Calculated properties

| Crystal | Space group | System | experimental value | Theory | Atomic volume [Å3/atom] |
|---|---|---|---|---|---|
| Au2BiInO4 | P-3m1 | - | - | PBEsol | 16.3 |
| InSc2C MAX phase | - | - | - | PET-OMAD-S (machine-learned potential) | 18.1 |
| NbAs | I41md | -2% equibiaxial strain in (110) | unstrained NbAs (I41md): volume 17.39 Å³/atom (diffraction) | PW91 | 17.2 |
| Ni2BaN2O8 | R-3 | - | - | CHGNet 0.3.0 (machine-learned potential) | 11.4 |